Within HSE06+D3, FeGe(OH)$_{6}$ (No. 1) (remark: D3 may have made this false) is found to have a volume of 7.4 Å³ per atom. malayaite (CaSnSiO$_{5}$) was studied in HSEsol, where its volume equals 12.0 Å³ per atom. As measured, CaSnSiO5 (C2/c) has a volume of 12.17 Å³/atom (diffraction). Na2O2 (P-62m) was studied in rVV10, where its volume equals 12.5 Å³ per atom. In the lab, it shows a volume of 12.48 Å³/atom (diffraction). Within r2SCANh, alpha-CoI2 (P-3m1) is found to have a volume of 33.0 Å³ per atom. greenockite (cadmium sulphide) was studied in PBE0, where its volume equals 25.4 Å³ per atom. In the lab, CdS (P63mc) shows a volume of 25.12 Å³/atom (diffraction). Zn$_{2}$MoO$_{4}$(SeO$_{3}$) (No. 4) was studied in r2SCAN+D4, where its volume equals 13.6 Å³ per atom. In experiments on Zn2MoO4(SeO3) (P21), the volume is 13.87 Å³/atom (293 K, diffraction). Within optB86b-vdW, iron aluminate (No. 227) is found to have a volume of 9.7 Å³ per atom. As measured, it has a volume of 9.69 Å³/atom (diffraction). HfRh$_{3}$ (No. 221) was studied in B3LYP, where its volume equals 15.5 Å³ per atom. Experiment gives it a volume of 14.96 Å³/atom (diffraction). Within GGA-PBEsol, GdSi (Pnma) is found to have a volume of 21.6 Å³ per atom. In the lab, it shows a volume of 22.12 Å³/atom (diffraction). Within rVV10, Ni2ZrSn (Fm-3m) is found to have a volume of 16.0 Å³ per atom. Measurements on it find a volume of 15.45 Å³/atom (diffraction). Within r2SCAN+D4, ordered scheelite-type bismuth iron molybdate is found to have a volume of 13.7 Å³ per atom. Within GGA-PBE, kyawthuite (bismuth antimonate) is found to have a volume of 13.9 Å³ per atom. In the lab, it shows a volume of 12.86 Å³/atom (293 K, diffraction). C40 VSi2 (P6422) was studied in SCAN, where its volume equals 12.5 Å³ per atom. When it is measured, the volume is 12.82 Å³/atom (diffraction). Within PET-OMat (a learned potential that was trained on PBE), at its own relaxed structure and not DFT's, MoPt2-type VPt$_{2}$ is found to have a volume of 14.7 Å³ per atom. As measured, it has a volume of 14.39 Å³/atom (diffraction). fcc cesium was studied in r2SCAN+rVV10, where its volume equals 118.4 Å³ per atom. In experiments on Cs (Im-3m), the volume is 110.45 Å³/atom (5 K, diffraction). Within r2SCAN+D4, RbCu$_{2}$VS$_{4}$ (No. 40) is found to have a volume of 22.4 Å³ per atom. In the lab, it shows a volume of 22.71 Å³/atom (293 K, diffraction). Within GGA-PBE, Nd$_{10}$OSe$_{14}$ (No. 142) is found to have a volume of 25.9 Å³ per atom. Measurements on Nd10OSe14 (I41/acd) find a volume of 25.10 Å³/atom (293 K, diffraction). B2 ScPt was studied in MS2, where its volume equals 17.5 Å³ per atom. Measurements on it find a volume of 17.48 Å³/atom (diffraction). tetragonal thallium indium ditelluride was studied in BEEF-vdW, where its volume equals 36.0 Å³ per atom. As measured, TlInTe2 (I4/mcm) has a volume of 32.28 Å³/atom (diffraction). Within revTPSS, witherite (BaCO3) (Pnma) is found to have a volume of 15.4 Å³ per atom. As measured, it has a volume of 15.23 Å³/atom (298 K, diffraction). Within rev-vdW-DF2, Heusler Pd$_{2}$TiIn is found to have a volume of 16.4 Å³ per atom. monoclinic potassium hexafluoroyttrate was studied in HSE06 hybrid DFT, where its volume equals 19.0 Å³ per atom. Within OFR2, Co2MnGe (Fm-3m) is found to have a volume of 11.3 Å³ per atom. Rb$_{3}$Nb$_{2}$AsSe$_{11}$ (No. 9) was studied in optB88-vdW, where its volume equals 29.4 Å³ per atom. Experiment gives it a volume of 29.12 Å³/atom (diffraction). Within PET-OMATPES (a learned potential that was trained on r2SCAN), at its own relaxed structure and not DFT's, zinc selenite (No. 61) is found to have a volume of 13.4 Å³ per atom. In the lab, it shows a volume of 13.40 Å³/atom (diffraction). CrOCl (Pmmn) was studied in PBE+U, where its volume equals 18.5 Å³ per atom. Within LAK, B1 strontium oxide is found to have a volume of 17.7 Å³ per atom. In the lab, SrO (Fm-3m) shows a volume of 14.99 Å³/atom (diffraction). CeRu4Sb12 (Im-3) was studied in HSEsol, where its volume equals 22.9 Å³ per atom. Within HSE06+D3, Ag6Mo10O33 (P-1) is found to have a volume of 13.2 Å³ per atom. Measurements on Ag6Mo10O33 (P-1) find a volume of 13.71 Å³/atom (diffraction). Within B3LYP, trirutile cobalt antimonate is found to have a volume of 11.6 Å³ per atom. In experiments on it, the volume is 11.14 Å³/atom (diffraction). Within revPBE, SrMgSnSe$_{4}$ (No. 43) is found to have a volume of 31.0 Å³ per atom. Experiment gives SrMgSnSe4 (Fdd2) a volume of 28.47 Å³/atom (293 K, diffraction). Within optB86b-vdW, Heusler Ni2HfAl (Fm-3m) is found to have a volume of 13.8 Å³ per atom.